Calculated properties

compound; space group; case; measured; theory; remark; result
Sn3Te2S2; P-1; -; -; PBEsol; -; "lattice parameter along the a axis 4.033 angstrom; unit-cell parameter b 6.826 angstrom; cell length c 7.831 angstrom; ρ_calc 5.650 g cm⁻³; mean nearest-neighbor separation 2.767 angstrom; average distance d_avg from Te to the 5 nearest atoms 3.100 angstrom"
Nb3S4; P6_3/m; point defect Mo_Nb, 1/12 substitution; -; r²SCAN; -; "lattice parameter along the a axis 9.675 angstrom; cell length c 3.368 angstrom; average distance from the dopant site to its 8 nearest neighbors 2.580 angstrom; relative change in volume per atom -0.334 %"
B3As2Sb; I-4m2; point defect Se_As, 1/10 substitution; -; r²SCAN; -; "lattice parameter along the a axis 3.502 angstrom; cell length c 14.86 angstrom; average distance from the dopant site to its 4 nearest neighbors 2.166 angstrom; relative change in volume per atom 0.335 %"
rocksalt magnesium oxide; -; point defect Sn_Mg, 1/16 substitution; -; r²SCAN; -; "lattice parameter along the a axis 4.278 angstrom; average distance from the dopant site to its 6 nearest neighbors 2.313 angstrom; relative change in volume per atom 6.105 %"
Ag6TaNbTe8; P-4m2; point defect Pb_Ag (site 1 of 3), 1/12 substitution; -; r²SCAN; -; "lattice parameter along the a axis 9.033 angstrom; cell length c 6.882 angstrom; average distance from the dopant site to its 4 nearest neighbors 3.034 angstrom; relative change in volume per atom 5.651 %"
Pt4AgTe8; I-4m2; point defect P_Te (4-fold site), 1/16 substitution; -; r²SCAN; -; "lattice parameter along the a axis 7.962 angstrom; cell length c 11.26 angstrom; average distance from the dopant site to its 4 nearest neighbors 2.460 angstrom; relative change in volume per atom -2.656 %"
Sr2Pd3ZnSi4; C222; point defect Ni_Pd (4-fold site), 1/9 substitution; -; r²SCAN; -; "lattice parameter along the a axis 6.009 angstrom; unit-cell parameter b 6.020 angstrom; cell length c 10.16 angstrom; average distance from the dopant site to its 4 nearest neighbors 2.397 angstrom; relative change in volume per atom -0.957 %"
2H-tungsten diselenide; -; point defect Hf_W, 1/8 substitution; -; r²SCAN+rVV10; -; "lattice parameter along the a axis 3.346 angstrom; cell length c 13.01 angstrom; average distance from the dopant site to its 6 nearest neighbors 2.605 angstrom; relative change in volume per atom 1.654 %"
TaSn3SSe7; P3m1; point defect Te_S, 1/4 substitution; -; r²SCAN+D3(BJ); -; "lattice parameter along the a axis 3.736 angstrom; cell length c 25.01 angstrom; average distance from the dopant site to its 3 nearest neighbors 2.856 angstrom; relative change in volume per atom 1.681 %"
GeBi2Te4; R-3m; point defect Zr_Bi, 1/8 substitution; -; r²SCAN+rVV10; -; "lattice parameter along the a axis 4.335 angstrom; cell length c 41.70 angstrom; average distance from the dopant site to its 6 nearest neighbors 2.947 angstrom; relative change in volume per atom -0.627 %"
Mg2Cd3HgTe6; P3m1; -; -; r²SCAN; -; "lattice parameter along the a axis 4.622 angstrom; cell length c 22.56 angstrom"
Ti5Sn3; P6_3/mcm; point defect Be_Sn, 1/12 substitution; -; r²SCAN; -; "lattice parameter along the a axis 7.984 angstrom; cell length c 5.413 angstrom; average distance from the dopant site to its 11 nearest neighbors 2.767 angstrom; relative change in volume per atom -1.792 %"
NiSn4; P4/nbm; Al substituting for Sn, 6.25% Al; -; PBEsol; -; "lattice parameter along the a axis 6.194 angstrom; cell length c 5.687 angstrom; average distance from the dopant site to its 2 nearest neighbors 2.559 angstrom; relative change in volume per atom -1.911 %"
LaS2; Pnma; -; a = 8.131, b = 16.34, c = 4.142 Å (diffraction, on the paper's own axes); r²SCAN; -; "lattice parameter along the a axis 8.184 angstrom; unit-cell parameter b 16.43 angstrom; cell length c 4.164 angstrom"
Ag2CuSbS4; I-42m; P substituting for S, 1 in 16; -; r²SCAN; -; "lattice parameter along the a axis 5.435 angstrom; cell length c 12.08 angstrom; average distance from the dopant site to its 4 nearest neighbors 2.375 angstrom; relative change in volume per atom -0.370 %"
Fr2AlSb2; C2/c; -; -; r²SCAN; -; "lattice parameter along the a axis 10.87 angstrom; unit-cell parameter b 15.86 angstrom; cell length c 7.140 angstrom"
Al3N2As; I-4m2; point defect Se_As, (001) biaxial strain ε_∥ = -0.75% (ordered-cell indexing), 20% Se; -; PBEsol; -; "lattice parameter along the a axis 3.395 angstrom; cell length c 14.25 angstrom; average distance from the dopant site to its 4 nearest neighbors 2.396 angstrom; relative change in volume per atom 0.057 %"
WCo2Ni; I-4m2; -; -; r²SCAN; -; "lattice parameter along the a axis 3.587 angstrom; cell length c 7.254 angstrom; ρ_calc 12.82 g cm⁻³; mean nearest-neighbor separation 2.537 angstrom; shortest interatomic distance 2.537 angstrom"
chalcopyrite magnesium silicon phosphide; -; point defect Ir_Mg, 1/10 substitution; -; r²SCAN; -; "lattice parameter along the a axis 5.683 angstrom; cell length c 10.14 angstrom; average distance from the dopant site to its 4 nearest neighbors 2.324 angstrom; relative change in volume per atom -1.512 %"
Be12Au; I4/mmm; point defect Pd_Au, 1/4 substitution; -; r²SCAN; -; "lattice parameter along the a axis 7.302 angstrom; cell length c 4.243 angstrom; average distance from the dopant site to its 20 nearest neighbors 2.695 angstrom; relative change in volume per atom -0.970 %"
MgCu2O4; Imma; -; -; r²SCAN; doubtful; "lattice parameter along the a axis 5.773 angstrom; unit-cell parameter b 5.823 angstrom; cell length c 8.333 angstrom"
WCo3Al2; P4/mmm; -; -; r²SCAN; -; "lattice parameter along the a axis 2.740 angstrom; cell length c 9.372 angstrom; ρ_calc 9.783 g cm⁻³; mean nearest-neighbor separation 2.459 angstrom; shortest interatomic distance 2.423 angstrom"
Hf4Co7Ge6; Im-3m; W substituting for Co (6-fold site), 1 in 14; -; r²SCAN; -; "lattice parameter along the a axis 7.818 angstrom; average distance from the dopant site to its 6 nearest neighbors 2.564 angstrom; relative change in volume per atom 1.488 %"
CaIrO3-type magnesium metasilicate; -; -; -; r²SCAN; -; "lattice parameter along the a axis 2.685 angstrom; unit-cell parameter b 9.093 angstrom; cell length c 6.656 angstrom"